Calculated properties

Within GGA-PBEsol, Ta2NbCN2 [Amm2] is found to have a longitudinal sound velocity vl (polycrystalline) of 6.739 km/s, a transverse acoustic velocity vT in polycrystalline form of 3.827 km/s and a Debye temperature from elastic constants of 562.0 K. cristobalite-type BPO4 [I-4] (+1.5% biaxial strain in the (001) plane) was studied in GGA-PBEsol, where its atomic volume equals 10.9 Å^3/atom. As measured, unstrained BPO4 (I-4) has a volume of 10.38 Å³/atom (diffraction). Within GGA-PBEsol, CaPb2P2 [P-3m1] (constrained to the CaCd2P2 lattice) is found to have an average nearest-neighbour interatomic distance of 2.738 Å and a mean bond length between the Pb site and its 7 nearest neighbours of 3.024 Å. Within GGA-PBEsol, Zn4TeO3 [P-43m] is found to have an atomic volume of 15.0 Å^3/atom. Within DFT-LDA, HfNbCN [P3m1] is found to have a density of states within about 0.2 eV of the Fermi energy of 0.173 states/eV per atom and an average vF of 4.900 10⁵ m/s. cubic BaF2 [Fm-3m] (uniaxial ε_[110] = +3%, ε⊥ = 0) was studied in DFT-LDA, where its strain energy equals 4.721 meV/atom and its uniaxial stress σ (positive in tension) equals 3.090 GPa. Within GGA-PBEsol, D022 TiAl3 [I4/mmm] is found to have an elastic stiffness coefficient c13 of 48.82 GPa, an elastic stiffness coefficient c33 of 227.2 GPa, an elastic stiffness coefficient c44 of 98.19 GPa, a Poisson's ratio νH in the Hill approximation of 0.176, a longitudinal sound velocity vl (polycrystalline) of 8.261 km/s and a transverse acoustic velocity vT in polycrystalline form of 5.180 km/s. In experiments on it, the C13 is 45.5 GPa (tetragonal, single crystal), the C33 is 217.5 GPa (tetragonal, single crystal), the C44 is 92 GPa (tetragonal, single crystal) and the Poisson's ratio is 0.18. Within PET-OMAD-S (machine-learned potential), anatase TiO2 [I41/amd] (remark: without LO-TO splitting) is found to have a highest phonon wavenumber at q = 0 (without LO–TO splitting) of 612 cm⁻¹. In experiments on it, the highest zone-centre phonon is 639 cm⁻¹ (anatase, powder, Raman). Within r²SCAN, infinite-layer CaCuO2 (20 GPa) is found to have a lowest zone-center optical phonon frequency (negative if imaginary) of 172.2 cm⁻¹. AgCuAl2 [P4/mmm] was studied in GGA-PBEsol (remark: without LO-TO splitting), where its highest phonon wavenumber at q = 0 (without LO–TO splitting) equals 309 cm⁻¹. 3C-SiC [F-43m] (+2.4% uniaxial strain along [110], other dimensions held) was studied in GFN1-xTB (tight binding), where its calculated band gap equals 1.84 eV. Measurements on unstrained SiC (3C, F-43m) find a band gap of 2.36 eV (approximate). Ti2PtAl [P3m1] was studied in r²SCAN, where its ΔHf equals -0.48 eV per atom.